{"compound": "AgTe2S", "space_group": "Cm", "method": "GGA-PBEsol", "remark": "doubtful", "intrinsic resistivity at 300 K [μΩ·cm]": 93.1}
{"compound": "Sr2SiS4", "space_group": "#40", "method": "DD-RSH-CAM", "theoretical VBM–CBM gap [eV]": 5.27, "observed": "Sr2SiS4 (P21/m): optical gap 4.35 eV (roughly, the onset of absorption, at an unstated temperature, by diffuse reflectance, on a powder)"}
{"compound": "ordered CdS0.25Se0.5Te0.25", "space_group": "#115", "system": "under 6 GPa pressure", "method": "PBEsol+D3(BJ)-ATM", "average volume per atom [Å³/atom]": 25.4}
{"compound": "Ge5Si", "space_group": "#156", "system": "+0.8% uniaxial strain parallel to [0001]", "method": "r²SCAN", "average volume per atom [Å³/atom]": 22.4}
{"compound": "ordered TiPtNiIn0.5Al0.5", "space_group": "#115", "system": "under 6 GPa pressure", "method": "GGA-PBEsol", "softest optical mode frequency at q = 0 (negative if unstable) [cm-1]": 74.26}
{"compound": "SnPb4S4Se", "space_group": "#166", "system": "under biaxial strain of +2% in the (0001) plane", "method": "GGA-PBEsol", "theoretical VBM–CBM gap [eV]": 0.00}
{"compound": "CuAu2Ag6Sn3 intermetallic", "space_group": "#12", "method": "HSE", "electronic DOS in a window of about ±0.4 eV centered on the Fermi energy [states/eV per atom]": 0.268, "maximum zone-centre phonon frequency ω_max of the modelled cell [cm-1]": 150.3}
{"compound": "Cd4HgTe5", "space_group": "Imm2", "method": "r²SCAN", "average volume per atom [Å³/atom]": 35.3}
{"compound": "YScAg4 intermetallic", "space_group": "#12", "method": "HSE", "softest optical mode frequency at q = 0 (negative if unstable) [cm-1]": 75.99}
{"compound": "PbSi8C", "space_group": "#160", "method": "BEEF-vdW", "electronic DOS in a window of about ±0.2 eV centered on the Fermi energy [states/eV per atom]": 0.150}
{"compound": "SrLaCo2N2 (strontium lanthanum cobalt nitride)", "space_group": "#115", "method": "PET-OMat-S (machine-learned potential)", "ΔEf [eV/atom]": -0.71}
{"compound": "PbS2", "space_group": "I4/mcm", "system": "on the lattice of PbSe2", "method": "r²SCAN", "softest optical mode frequency at q = 0 (negative if unstable) [cm-1]": -65.87}
{"compound": "CdZrZn2 intermetallic", "space_group": "#123", "method": "GGA-PBEsol", "elastic stiffness coefficient c13 [GPa]": 82.43, "elastic stiffness coefficient c33 [GPa]": 112.5, "elastic stiffness coefficient c44 [GPa]": 69.71, "isotropically averaged Drude plasma energy [eV]": 5.532, "free-carrier plasma energy in the ab plane [eV]": 5.683, "unscreened plasma frequency along c [eV]": 5.217}
{"compound": "Fr2Ag2TiTe4 (francium silver titanium telluride)", "space_group": "#21", "method": "DD-RSH-CAM", "theoretical VBM–CBM gap [eV]": 2.22}
{"compound": "ordered Ge0.3Si0.7", "space_group": "#44", "system": "+1% uniaxial strain parallel to [010]", "method": "r²SCAN", "remark": "without LO-TO splitting", "highest phonon wavenumber at q = 0 (without LO–TO splitting) [cm-1]": 501, "observed": "Ge0.3Si0.7 (alloy, Fd-3m): highest zone-centre phonon 499 cm⁻¹ (film, Raman)"}
{"compound": "Rh3Cu6InSn2", "space_group": "C2/m", "system": "+4.5% shear strain between [010] and [100]", "method": "PET-OMat-S (machine-learned potential)", "softest optical mode frequency at q = 0 (negative if unstable) [cm-1]": 61.99}